Calculated properties

[r2SCAN] tetragonal RbCuTiN₂ [No. 115], -1.5% uniaxial strain along [100]: volume = 16.6 Å³ per atom
[LDA] In2PSb [R3m], at 8 GPa: volume = 26.3 Å³ per atom
[EAM (force field)] orthorhombic TiMoCo₂Al₄ [No. 25]: volume = 15.3 Å³ per atom
[PBEsol] tetragonal Cs₂CuSbF₆ [No. 123], at 5 GPa: volume = 16.6 Å³ per atom
[PET-OMAD-S (machine-learned potential)] triclinic InAl₂Sb₃ [No. 1]: volume = 30.8 Å³ per atom
[PBE+D3(BJ)] GaBNP [P-6m2], -2.4% biaxial strain in the (0001) plane: volume = 14.2 Å³ per atom
[PBE] Co3NiSi8 [R-3m]: volume = 13.1 Å³ per atom
[LDA] orthorhombic CSi₅ [No. 44], at 2 GPa: volume = 15.7 Å³ per atom
[MACE-MPA-0 (machine-learned potential)] monoclinic TaMo₅N₆ [No. 12]: volume = 10.2 Å³ per atom
[PET-MAD-S 1.6 (machine-learned potential)] Ti2SnGeO8 [Cmm2]: volume = 10.6 Å³ per atom
[CHGNet 0.3.0 (machine-learned potential)] orthorhombic GeSi₂O₆ [No. 21], +2.4% biaxial strain in the (001) plane: volume = 15.1 Å³ per atom
[r2SCAN] cubic LiAlNi₄Se₈ [No. 216]: volume = 19.0 Å³ per atom
[PBEsol] monoclinic Ni₂AuAg [No. 12], no spin: volume = 13.7 Å³ per atom
[PBEsol] rhombohedral InGaO₃ [No. 148]: volume = 11.4 Å³ per atom [experiment: InGaO3 (P63/mmc): volume = 11.42 Å³/atom (diffraction)]
[PBE] ScPb2SbO6 [P4/mmm], P4/mmm order with 33% unlike pairs: volume = 13.8 Å³ per atom
[PBE+D3(BJ)] trigonal Zr₂S₃Te [No. 156]: volume = 23.3 Å³ per atom
[PBE] monoclinic CoFe [No. 12], +4.5% uniaxial strain along [010]: volume = 11.6 Å³ per atom [experiment: unstrained CoFe (Pm-3m): volume = 11.66 Å³/atom (diffraction)]
[EAM (force field)] trigonal Co₃Ag₂Cu [No. 156], -1.6% biaxial strain in the (0001) plane: volume = 13.2 Å³ per atom
[PBE] monoclinic HfSnTe₂Se₂ [No. 5], +0.75% uniaxial strain along [100]: volume = 38.6 Å³ per atom
[PBEsol] hexagonal In₂GaAlS₆ [No. 187]: volume = 20.6 Å³ per atom
[PBE+U] orthorhombic GdIr₄Cu₂Zn₆ [No. 71]: volume = 15.7 Å³ per atom
[GFN1-xTB (tight binding)] rhombohedral NbTi₃C₄ [No. 166], -2% biaxial strain in the (0001) plane: volume = 9.2 Å³ per atom
[PBEsol] tetragonal BaCaHf₂O₆ [No. 123]: volume = 13.9 Å³ per atom
[PET-OMat-S (machine-learned potential)] tetragonal Cs₃CuF₅ [No. 127], +3% uniaxial strain along [110]: volume = 24.0 Å³ per atom